DFT results

Compound; Symmetry; Case; Functional; Remark; Result; observed
ScMo₅; P4/mmm; -; HSE03; -; volume 16.3 Å³ per atom; -
HfPdAgAl; F4̄3m; -; HISS; without LO-TO splitting; top optical phonon 228 cm⁻¹; -
Rb₂SCl₆; Fm3̄m; on the lattice of Rb2SeCl6; DFT (LDA); -; static permittivity 8.5; -
Hg₃S₂Te; I4̄m2; -; DFT (PBEsol); -; "elastic constant C44 16.48 GPa; Poisson's ratio (Hill average) 0.383; longitudinal speed of sound in a polycrystal 3.015 km/s; transverse speed of sound in a polycrystal 1.312 km/s; elastic Debye temperature 144.7 K"; -
LaZr₃N₄; Pm3̄m; -; DFT (LDA); -; energy of formation -1.78 eV per atom; -
Ta₅ZrCN₂; P3m1; -; DFT (r2SCAN); -; "resistivity from phonons at 300 K (in the basal plane) 25.27 μΩ cm; resistivity from phonons at 300 K (along c) 15.49 μΩ cm; electron-phonon coupling constant λ 0.409; electrons' mean free path at 300 K 7.696 nm"; -
AlN (aluminum nitride); P4₂/mnm; +2% biaxial strain in the (110) plane; DFT (PBEsol); -; "energy relative to the unstrained cell 11.22 meV/atom; mean in-plane stress, positive in tension 8.156 GPa"; -
Pb6CdS7; I4/mmm; -; PET-OMAD-S (machine-learned potential); -; energy of formation -0.54 eV per atom; -
Li2TeIBr5; Cm; -; HSE06+D3; -; "mean distance from I to its 3 nearest neighbours 2.975 Å; mean distance from Br to its 3 nearest neighbours 2.730 Å"; -
ThNCl; R-3m; -; DFT (r2SCAN); -; "mean electronic relative permittivity 4.446; long-wavelength refractive index (mean over directions) 2.108; birefringence (extraordinary less ordinary index) -0.356"; -
LaAgCuAl₃; P6̄m2; -; hybrid DFT (HSE06); doubtful: it includes the strain energy of another functional's geometry; energy of formation -0.46 eV per atom; -
Mg4CoNiO6; C2/m; -; DFT (PBEsol); -; bulk modulus 175 GPa; -
Cs₂K₃NaH₄F₂; C2; +1% biaxial strain in the (001) plane; DD-PBE0; -; calculated band gap 6.07 eV; -
HgTlF₆; P1̄; -; BEEF-vdW; -; volume 17.2 Å³ per atom; -
WNi₃; P6₃/mmc; -; optB88-vdW; -; energy of formation -0.05 eV per atom; -
SrV₂O₆ (strontium metavanadate); C2/m; at 4 GPa; DFT (r2SCAN); -; volume 12.4 Å³ per atom; SrV2O6 (Pnma) at ambient pressure: volume = 12.49 Å³/atom (diffraction)